Simulation summary

At the DFT-PBEsol level, Ca2HfNbSb4 (space group P2/m) shows a formation energy of -0.6 eV/atom. According to MACE-MPA-0 (machine-learned potential), inverse perovskite La3InO (at p = 1 GPa) has a cell volume per atom of 26 Å³/atom. According to PET-OMat-S (machine-learned potential), Hf4PbSiAs6 (space group I-42m) has a GH of 48.94 GPa, an E_Hill of 127.3 GPa, an elastic modulus C11 of 228.1 GPa, an elastic modulus C12 of 27.64 GPa, an elastic modulus C13 of 63.56 GPa and an elastic modulus C33 of 192.2 GPa. According to PET-OMAD-S (machine-learned potential), Nb3W2 (space group R-3m) has a formation energy of 0.0 eV/atom. At the DFT-r2SCAN level, Ti4SiC3 (space group Pm-3m) shows a formation energy of -0.5 eV/atom. According to rVV10, As2STeSe (space group P2/m) (same cell size and shape as Sb2STeSe) (remark: without LO-TO splitting) has a top zone-centre optical mode of 199 cm-1. At the SevenNet-0 (machine-learned potential) level, Mg2PbSiPAs3 (space group P1) shows a formation energy of -0.2 eV/atom. According to r2SCAN0, Sr2CdO3 (space group Immm) has a cell volume per atom of 15 Å³/atom. According to DFT-HSE06, LaScInN3 (space group Imm2) has a computed direct gap Eg,dir of 1.482 eV. According to MACE-MPA-0 (machine-learned potential), AlSn3Cu2 (space group Fmm2) (-3.6% [010] uniaxial strain, lateral dimensions fixed) (remark: without LO-TO splitting) has a top zone-centre optical mode of 164 cm-1. According to MS1, ZrNb2C2 (space group Immm) has a cell volume per atom of 14 Å³/atom. At the DFT-PBEsol level, rock-salt zirconium monophosphide shows an electronic density of states near the Fermi level (within about 0.4 eV) of 0.433 states/eV per atom. According to DFT-r2SCAN, Zn4SSe2Te (space group P3m1) has an electron band mass of 0.15 m₀. According to DFT-HSE06, Tl2H2I3Br (space group Fmm2) has a computed direct gap Eg,dir of 2.624 eV. At the SevenNet-l3i5 (machine-learned potential) level, BaTa2O6 (space group P-31m) (+1.5% biaxial strain in the (11-20) plane) shows an energy relative to the unstrained structure of 3.014 meV/atom and an average in-plane normal stress (+ tensile, − compressive) of 1.972 GPa. At the HSEsol level, Ti2GaGe3 (space group Amm2) (biaxially strained by +2.4% in the (001) plane) shows a cell volume per atom of 16 Å³/atom. At the WC level, CoAg4Sn (space group C2/m) (remark: doubtful: it includes the strain energy of another functional's geometry) shows a formation energy of 0.2 eV/atom. According to DFT-r2SCAN, LaTaNi2Ge2 (space group P-3m1) has a cell volume per atom of 18 Å³/atom. At the DFT-PBEsol level, Sr3PBr3 (space group Pm-3m) shows an elastic modulus C44 of 13.99 GPa, a νH of 0.245, a longitudinal acoustic velocity (polycrystalline average) of 4.030 km s⁻¹, a transverse acoustic velocity vT in polycrystalline form of 2.342 km s⁻¹ and a Debye temperature from elastic constants of 241.5 K. According to PBEsol+DMFT, Nb3TiCN2 (space group Imm2) has a computed band-gap energy of 0.0 eV. At the DFT-HSE06 level, Mo3Mn (space group Cmmm) (remark: doubtful; without LO-TO splitting) shows a top zone-centre optical mode of 263 cm-1. According to DFT-r2SCAN, BaLa2SnO6 (space group R3) (+1.5% uniaxial strain along [0001]) has a static dielectric constant ε0 of 19. According to DFT-r2SCAN, CuInSiO4 (space group Imma) has a lattice constant a of 5.727 Å, a cell parameter along the b axis of 6.983 Å, a lattice parameter c of 7.714 Å, a crystallographic density Dx of 5.823 g cm⁻³ and an average nearest-neighbour interatomic distance of 1.743 Å. At the PET-OMAD-S (machine-learned potential) level, MgYCu3Ag (space group R3m) shows a formation energy of -0.2 eV/atom. According to DFT-HSE06, CuAlSe2 (space group P42/m) has a softest optical mode frequency at q = 0 (negative if unstable) of 55.31 cm-1. According to SevenNet-0+D3(BJ) (machine-learned potential), BaSe2O6 (space group R3) has an elastic modulus C44 of 1.67 GPa, a max. Γ phonon freq. (computed cell) of 833.8 cm-1 and a νH of 0.342. At the HSE06+BSE level, SnSiO4 (space group I-4) shows a binding energy of the lowest zero-momentum exciton of 1.541 eV, an optical gap (lowest bright exciton) of 4.139 eV and a n(589 nm) with excitonic effects of 1.699. At the DFT-PBEsol level, Cs2PbZnF6 (space group Fm-3m) (same cell size and shape as Rb2PbZnF6) shows a softest optical mode frequency at q = 0 (negative if unstable) of 68.93 cm-1, an average electronic part of the relative permittivity of 2.983, a directionally averaged long-wavelength refractive index of 1.727 and a refractive index difference ne − no of 0.000. At the DFT-r2SCAN level, Ti4ZnCoN2 (space group Amm2) shows a computed band-gap energy of 0.0 eV. According to PET-OMat-S (machine-learned potential), InHgBi2P2 (space group Pm) has a GH of 10.25 GPa, an E_Hill of 27.67 GPa, a νH of 0.350, a longitudinal acoustic velocity (polycrystalline average) of 2.324 km s⁻¹, a transverse acoustic velocity vT in polycrystalline form of 1.117 km s⁻¹ and a Debye temperature from elastic constants of 125.0 K. According to DFT-HSE06, MgSr2Zn (space group Fm-3m) has a bulk elastic modulus of 21 GPa. According to DFT-HSE06, beta-beryllium nitride (biaxially strained by +1.2% in the (0001) plane) has a computed direct gap Eg,dir of 6.071 eV, an energy relative to the unstrained structure of 3.595 meV/atom and an average in-plane normal stress (+ tensile, − compressive) of 6.967 GPa. In the lab, Be3N2 (Ia-3) shows a band gap of 3.8 eV (film, ellipsometry).